Simulation summary

Compound, Symmetry, Case, Functional, Remark, Result, measured
CeOSe, "F-43m, cubic", -, PBE+D3(BJ), -, hole effective mass m_h* harmonically averaged over directions 1.212 mₑ, -
berlinite (aluminium orthophosphate), "P3_121, trigonal", external pressure of 10 GPa, DFT-PBEsol, doubtful, hole effective mass m_h* harmonically averaged over directions 3.649 mₑ, -
Y3Sc2InN6, "Cm, monoclinic", (010) plane strained biaxially by -2.25%, DFT-PBEsol, -, lattice parameter a 16.75 Å; b 3.377 Å; c-axis length 5.659 Å; mass per unit volume 6.113 g/cc; mean nearest-neighbour distance 2.269 Å; shortest center-to-vertex distance in the In coordination polyhedron 2.295 Å, -
GaAlBi2, P-4m2, -1% uniaxial strain along [001], PET-OMat-S+D3(BJ) (machine-learned potential), -, wavenumber of the lowest-lying optical phonon at the Brillouin zone centre (negative if imaginary) 31.51 cm-1, -
Ni3GeSi2, "Pm, monoclinic", +2% uniaxial strain parallel to [001], TPSS, -, average DOS within approximately ±0.4 eV of the Fermi level 0.308 states/eV per atom, -
HfS3 (hafnium trisulphide), "P2_1/m, monoclinic", "+4.5% equibiaxial strain in (001), other strain components zero", PBE0, -, computed smallest direct gap 3.016 eV, "HfS3 (monoclinic ZrSe3-type, P21/m): smallest direct gap = 2.3 eV (nanostructure, UV-vis-NIR absorption)"
InGaPAs, Pmm2, "+2.4% uniaxial strain along [010], other dimensions held", SevenNet-l3i5+D3(BJ) (machine-learned potential), without LO-TO splitting, ω_max(Γ) 331 cm-1, -
AlGaSe3, R32, -, SCAN, doubtful: it includes the strain energy of another functional's geometry, E_f -0.7 eV per atom, -
SbB2N3, "R-3c, rhombohedral", -, SCAN, doubtful: it includes the strain energy of another functional's geometry, E_f -0.2 eV per atom, -
ordered Sc0.75In0.25N, "I4/mmm, tetragonal", -, PET-MAD-S 1.6 (machine-learned potential), -, volume per atom 12 A^3/atom, -
Ge2CO2, "I-4m2, tetragonal", (001) plane strained biaxially by -2%, DFT (LDA), -, volume per atom 11 A^3/atom, -
HFeO2, "Cmcm, orthorhombic", -, DFT-PBEsol, not the ground state, total magnetic moment per atom 0.9 μB/atom, -
In3Br2I, "P-6m2, hexagonal", -, SevenNet-0 (machine-learned potential), without LO-TO splitting, ω_max(Γ) 95 cm-1, -
SnGeSi, Cm, +1.6% biaxial strain in the (001) plane, DFT-PBE, -, lattice parameter a 14.15 Å; b 4.274 Å; c-axis length 5.913 Å; mass per unit volume 4.514 g/cc; mean nearest-neighbour distance 2.498 Å; shortest center-to-vertex distance in the Si coordination polyhedron 2.384 Å, -
In7Sb5As2, "R3m, rhombohedral", -, DFT-PBEsol, -, mass per unit volume 5.652 g/cc; mean nearest-neighbour distance 2.748 Å; lattice parameter a 4.531 Å; c-axis length 77.45 Å; Sb-site bond length averaged over the 4 nearest neighbours 2.803 Å, -
InScMn2O6, "P-3m1, trigonal", (0001) plane strained biaxially by -2.4%, PET-OMat-S (machine-learned potential), -, volume per atom 12 A^3/atom, -
AgP2BiSe6, -, "sheet, +3% biaxial strain in its plane", revPBE+D3(BJ), -, average electron effective mass 0.24 mₑ, -
ordered Si0.5Ge0.5, "P6_3mc, hexagonal", at the lattice parameters of SiSn, MACE-MPA-0 (machine-learned potential), -, shear modulus (VRH average) 28.28 GPa; Hill Young's modulus E_H 62.23 GPa; elastic stiffness coefficient c11 61.42 GPa; elastic stiffness coefficient c12 7.71 GPa; elastic stiffness coefficient c13 4.41 GPa; elastic stiffness coefficient c33 78.55 GPa, -
ordered Ge0.625Si0.375, "Cm, monoclinic", (001) plane strained biaxially by +2%, DFT-r2SCAN, -, volume per atom 22 A^3/atom, -
ordered In0.5Sc0.5N, "Cm, monoclinic", -, DFT-PBE, -, computed band gap 1.6 eV, -
Zn3HgSe4, Pm, -, PET-OMat-S+D3(BJ) (machine-learned potential), -, shear modulus (VRH average) 21.82 GPa; Hill Young's modulus E_H 58.16 GPa, -
WS2 (tungsten(IV) sulfide), "P6_3/mmc, hexagonal", (0001) plane strained biaxially by +1.2%, r²SCAN+D3(BJ)-ATM, without LO-TO splitting, ω_max(Γ) 436 cm-1, "WS2 (P63/mmc): highest zone-centre phonon = 438 cm⁻¹ (at 300 K, by infrared reflectance, on a pressed pellet)"
ordered Hf0.25Zr0.5Ti0.25O2, "P-4m2, tetragonal", -, optB86b-vdW+U, -, computed band gap 2.7 eV, -
ordered AlAs0.125P0.375Sb0.5, "R3m, rhombohedral", +2% uniaxial strain parallel to [11-20], SevenNet-0 (machine-learned potential), -, energy difference ΔE with respect to the unstrained lattice 1.899 meV/atom; uniaxial stress σ (positive in tension) 1.204 GPa, -
Lu6AuCd, "Pm-3, cubic", external pressure of 6 GPa, PET-OMat-S (machine-learned potential), -, volume per atom 24 A^3/atom, -
LaScO3 (lanthanum scandium oxide), "P3m1, trigonal", -, DFT-PBE, -, wavenumber of the lowest-lying optical phonon at the Brillouin zone centre (negative if imaginary) 124.5 cm-1; ε_∞ (isotropic average) 4.949; orientationally averaged refractive index in the long-wavelength limit 2.225; linear birefringence (e-ray index minus o-ray index) -0.054, "LaScO3 (Pnma): refractive index = 2.15 (film, ellipsometry at 400 nm)"
AlBN2, "P-4m2, tetragonal", "[100], [001] shear strain component = +3.6%", DFT-PBEsol, -, mean nearest-neighbour distance 1.678 Å; shortest center-to-vertex distance in the Al coordination polyhedron 1.831 Å; d_max from Al to its first coordination shell 1.855 Å, -
Fe5CoB6, "Amm2, orthorhombic", (100) plane strained biaxially by +3.6%, DFT-PBE, -, lattice parameter a 8.627 Å; b 2.990 Å; c-axis length 7.701 Å; mass per unit volume 6.737 g/cc; mean nearest-neighbour distance 1.968 Å; shortest center-to-vertex distance in the Fe coordination polyhedron 2.138 Å, -
Cu2GaInO4, P-3m1, -, DFT-PBEsol, doubtful, hole effective mass m_h* harmonically averaged over directions 2.894 mₑ, -
ScB3N4, Pmm2, -, DFT (LDA), -, volume per atom 10 A^3/atom, -
B1 scandium(III) nitride, -, -, DFT-r2SCAN, -, volume per atom 11 A^3/atom, volume = 10.94 Å³/atom (diffraction)
B20 manganese silicide, -, (001) plane strained biaxially by -0.5%, MACE-MPA-0 (machine-learned potential), -, volume per atom 12 A^3/atom, unstrained MnSi (P213): volume = 11.82 Å³/atom (diffraction)